Calculated properties

| Compound | Space group | System | Functional | Remark | Result | measured |
|---|---|---|---|---|---|---|
| AuGaO2 | P3m1 | - | PBE | doubtful | density of electronic states g(E) within roughly 0.2 eV on either side of the Fermi level 0.289 states/eV per atom | - |
| TaPtAs2Br2 | Pm | - | PBE+D3(BJ) | - | density of electronic states g(E) within roughly 0.2 eV on either side of the Fermi level 0.366 states/eV per atom | - |
| Mo | - | P = 1.5 GPa | MS2 | - | atomic volume 15.4 A^3/atom | Mo (Im-3m) at ambient pressure: volume = 15.59 Å³/atom (diffraction) |
| Re3Mn3Pt2 | P-6m2 | - | revPBE | doubtful: it includes the strain energy of another functional's geometry | heat of formation -0.13 eV/atom | - |
| Li4ZrS3O | Cmc21 | +0.8% strain applied along the [100] axis | PBE | - | lattice parameter a 9.854 Å; lattice parameter b 8.802 Å; cell length c 7.390 Å; theoretical density 2.396 g cm⁻³; average nearest-neighbor distance 2.165 Å; shortest O–neighbor distance in the first coordination shell 1.967 Å | - |
| Ni3Pd | Cmmm | - | LDA | - | density of electronic states g(E) within roughly 0.2 eV on either side of the Fermi level 1.610 states/eV per atom; mean carrier speed at the Fermi energy 2.578 10⁵ m/s; spin polarization near the Fermi level -51.58 %; maximum atom-resolved spin moment 0.557 Bohr magnetons | - |
| nevskite (BiSe) | P-3m1 | ε_biax = -1.6% in the (0001) plane | PBE+D3(BJ) | doubtful | strain perpendicular to the (0001) plane 1.901 % | - |
| VW2 | Fmmm | ε_biax = -1.6% in the (001) plane | r2SCAN | - | density of electronic states g(E) within roughly 0.2 eV on either side of the Fermi level 0.527 states/eV per atom; mean carrier speed at the Fermi energy 6.488 10⁵ m/s | - |
| rocksalt HfN | - | - | r2SCAN | - | density of electronic states g(E) within roughly 0.2 eV on either side of the Fermi level 0.294 states/eV per atom; mean carrier speed at the Fermi energy 11.20 10⁵ m/s; shear modulus (VRH average) 170.9 GPa; Young's modulus (Voigt–Reuss–Hill average) 429.0 GPa; elastic stiffness coefficient c11 630.3 GPa; elastic stiffness coefficient c12 122.8 GPa | shear modulus = 202 GPa (cubic), Young's modulus = 464 GPa (NaCl type), C11 = 679 GPa (rock salt), C12 = 119 GPa (rock salt) |
| Be2C | Fm-3m | - | PW91 | - | calculated energy gap 1.23 eV | - |
| PbB2SnO6 | R-3 | - | PBEsol | - | hole conductivity effective mass (directional harmonic mean) 1.828 m_e | - |
| NbWS2Se2 | P3m1 | - | GFN1-xTB (tight binding) | - | wavenumber of the lowest-lying optical phonon at the Brillouin zone centre (negative if imaginary) 12.07 cm^-1 | - |